First-principles data

We ran DFT-PBE on alpha-nickel(II) sulfide and found that its cell volume per atom is 13.4 Å³ per atom. Measurements on it find a volume of 13.71 Å³/atom (300 K, diffraction).

We ran r2SCAN+D3(BJ) on AlB6N7 in Fmm2, no. 42 and found that its electron effective mass m* is 0.51 m₀.

We ran DFT-PBEsol on GeHf2N4 in P21/m, no. 11 (pressure: 5 GPa) and found that its theoretical energy band gap is 1.59 eV.

When Ni2AgIn in P-6m2, no. 187 (+3% (0001) biaxial strain) is calculated with DFT-PBEsol, the cell parameter a is 5.154 Å, the lattice parameter c is 8.557 Å, the crystallographic density Dx is 8.607 g/cm3, the nearest-neighbor distance averaged over all atoms is 2.592 Å, the shortest bond length from In to its first coordination sphere is 2.591 Å and the longest In bond length in the first coordination shell is 3.342 Å.

We ran DFT-PBE on a free-standing 2D crystal of ZrTi2SnS8 (+1% in-plane biaxial strain) and found that its theoretical energy band gap is 0.45 eV.

When RbLuSbI in R3m, no. 160 (pressure: 4 GPa) is calculated with HSE06@PBE, the theoretical energy band gap is 1.51 eV.

When InGa2AlS6 in Cm is calculated with PBE+D3, the cell volume per atom is 20.3 Å³ per atom.

When Hf5CuSn3 in P63/mcm, no. 193 is calculated with DFT-r2SCAN, the cell volume per atom is 20.4 Å³ per atom.